DFT results

FeNi9 [P-6m2, No. 187] / EAM (force field) (remark: without LO-TO splitting) / highest phonon wavenumber at q = 0 (without LO–TO splitting): 305 cm-1
In3GaSe2S2 [P3m1, No. 156], biaxially strained by -3% in the (0001) plane, cell otherwise fixed / PET-OMat-S+D3(BJ) (machine-learned potential) (remark: without LO-TO splitting) / highest phonon wavenumber at q = 0 (without LO–TO splitting): 310 cm-1
ordered MgS0.5Se0.5 [P-4m2, No. 115] / revPBE (remark: without LO-TO splitting) / highest phonon wavenumber at q = 0 (without LO–TO splitting): 320 cm-1
NbMnB2 [Amm2, No. 38] / PET-OMat-S (machine-learned potential) (remark: without LO-TO splitting) / highest phonon wavenumber at q = 0 (without LO–TO splitting): 782 cm-1
SnWO5 [I4mm] / DFT (PBE) (remark: without LO-TO splitting) / highest phonon wavenumber at q = 0 (without LO–TO splitting): 990 cm-1
KNaH2S2 [Pm, No. 6] / DFT (PBE) (remark: without LO-TO splitting) / highest phonon wavenumber at q = 0 (without LO–TO splitting): 2570 cm-1
In2PSb [R-3m] / DFT (PBEsol) (remark: without LO-TO splitting) / highest phonon wavenumber at q = 0 (without LO–TO splitting): 184 cm-1
MoSSe [P-3m1, No. 164], [0001] axis strained uniaxially by +4.5% / PBE+D3(BJ) (remark: without LO-TO splitting) / highest phonon wavenumber at q = 0 (without LO–TO splitting): 437 cm-1 [lab value: MoSSe (Janus 2H-type monolayer, P3m1): highest zone-centre phonon = 441 cm⁻¹ (monolayer, 298 K, Raman)]
MnCoB2 [Pmn2_1, No. 31] / MACE-MPA-0 (machine-learned potential) (remark: without LO-TO splitting) / highest phonon wavenumber at q = 0 (without LO–TO splitting): 703 cm-1
IrPtCu6 [P-6m2, No. 187] / MACE-MPA-0 (machine-learned potential) (remark: without LO-TO splitting) / highest phonon wavenumber at q = 0 (without LO–TO splitting): 226 cm-1
AuCdSb [F-43m, No. 216] / DFT (PBEsol) (remark: without LO-TO splitting) / highest phonon wavenumber at q = 0 (without LO–TO splitting): 114 cm-1
ordered Sn0.25Si0.75 [Fmm2, No. 42], [001] axis strained uniaxially by +1% / GFN1-xTB (tight binding) (remark: without LO-TO splitting) / highest phonon wavenumber at q = 0 (without LO–TO splitting): 472 cm-1